We ran LDA on PrMn3C2 [P6/mmm] and found that its total magnetic moment per atom is 0.0 μB/atom.
We ran LDA on Mg2MnSe3 [C2/m] (+2% biaxial strain in the (100) plane) and found that its total magnetic moment per atom is 0.0 μB/atom.
When In4Cr3FeO8 [R-3m] is calculated with r2SCAN, the total magnetic moment per atom is 0.2 μB/atom.
When VTa2NbO8 [Cmm2] (+2% biaxial strain in the (001) plane) is calculated with LAK, the total magnetic moment per atom is 0.3 μB/atom.
We ran WC on CoNi2Cu2 [I4/mmm] and found that its total magnetic moment per atom is 0.6 μB/atom.
When FeNiO2F2 [Pc] is calculated with PBE+U, the total magnetic moment per atom is 0.0 μB/atom.
When Li3Mn2CoO6 [P1] is calculated with r2SCAN, the total magnetic moment per atom is 0.0 μB/atom.
We ran r2SCAN on Rb3Cr2F9 [P6_3/mmc] and found that its total magnetic moment per atom is 0.0 μB/atom.
When CaMnGeO5 [C2/c] is calculated with r2SCAN, the total magnetic moment per atom is 0.4 μB/atom.
When fct iron platinum (+1.5% biaxial strain in the (001) plane, other dimensions held) is calculated with LDA, the total magnetic moment per atom is 1.6 μB/atom. Measurements on unstrained FePt (P4/mmm) find a net moment of 1.7 μB/atom.
We ran AM05 on SrFe2ZrO6 [P4/mmm] (at 12 GPa) and found that its total magnetic moment per atom is 0.4 μB/atom.
We ran PBE+U on Ni2InCrO5 [Cmcm] and found that its total magnetic moment per atom is 0.0 μB/atom.
When WFe [Cmmm] is calculated with PBEsol, the total magnetic moment per atom is 0.0 μB/atom.
When K2NiF4-type Sr2VO4 (-0.75% biaxial strain in the (110) plane) is calculated with SCAN, the total magnetic moment per atom is 0.1 μB/atom.
When NiCr2P2O10 [P21/c] is calculated with PBE+U, the total magnetic moment per atom is 0.1 μB/atom.
When HfTi2WO8 [Imm2] is calculated with r2SCAN, the total magnetic moment per atom is 0.2 μB/atom.
When Pb2ZrRuO6 [Fm-3m] (on the lattice of Ba2ZrRuO6) is calculated with PBEsol, the total magnetic moment per atom is 0.2 μB/atom.
We ran RPBE on a sheet of W2VS4Se2 and found that its total magnetic moment per atom is 0.0 μB/atom.
When ordered CrSe0.5Te0.5 [P4mm] (+0.8% uniaxial strain along [100]) is calculated with LDA, the total magnetic moment per atom is 0.2 μB/atom.
When NbMoO5 [Amm2] (at 2 GPa) is calculated with PBE, the total magnetic moment per atom is 0.1 μB/atom.
We ran r2SCAN on K4CoZn3F12 [Cmmm] and found that its total magnetic moment per atom is 0.1 μB/atom.
When WVSe4 [P2_1/c] (spins ferromagnetic) is calculated with HSE06, the total magnetic moment per atom is 0.3 μB/atom.
We ran HSE06 on ordered Ru2Ge0.5Si0.5 [P-6m2] and found that its total magnetic moment per atom is 0.6 μB/atom.
We ran LDA on FeAl [Pm-3m] (+2% uniaxial strain along [001]) and found that its total magnetic moment per atom is 0.3 μB/atom.